Calculated properties

DFT-PBEsol predicts that PbHfO₃ (P4mm) (uniaxial strain ε = +1.6% along [001]) has a cell volume per atom of 14.1 Å³/atom. Experimentally, unstrained PbHfO3 (Pbam) has a volume of 14.12 Å³/atom (diffraction).
DFT-PBE gives B₃Al₂Sb₅ (I-4m2) (biaxially strained by -1% in the (001) plane) a cell volume per atom of 22.5 Å³/atom.
PET-MAD-S 1.6 (machine-learned potential) predicts that YRu₃Si₂ (P6/mmm) (biaxially strained by +1.5% in the (10-10) plane) has a cell volume per atom of 16.1 Å³/atom.
PET-OMat-S (machine-learned potential) predicts that Cu₂MgWO₆ (R3) has a cell volume per atom of 10.9 Å³/atom.
vdW-DF-cx gives Ga₂Te₃ (Cc) a cell volume per atom of 31.9 Å³/atom.
DFT-PBEsol gives FeSb₂ (Pnnm) a cell volume per atom of 19.3 Å³/atom. When it is measured, the volume is 20.32 Å³/atom (diffraction).
DFT-PBEsol predicts that BaSrZr2O6 (R3m) has a cell volume per atom of 14.4 Å³/atom.
MACE-MPA-0 (machine-learned potential) predicts that Ba₂ScTaO₆ (P4/mmm) has a cell volume per atom of 14.5 Å³/atom.
DFT-PBEsol gives ordered Ge₀.₂₅Si₀.₇₅ (C2) (biaxially strained by -4.5% in the (001) plane) a cell volume per atom of 20.7 Å³/atom.
PET-OMat-S (machine-learned potential) predicts that TiSi (Cmmm) has a cell volume per atom of 14.6 Å³/atom.
DFT-PBEsol predicts that CoPt₂Cu₂ (R3m) has a cell volume per atom of 12.9 Å³/atom.
rigid-ion Morse (force field) gives melilite-type Sr₂MgGe₂O₇ a cell volume per atom of 15.7 Å³/atom.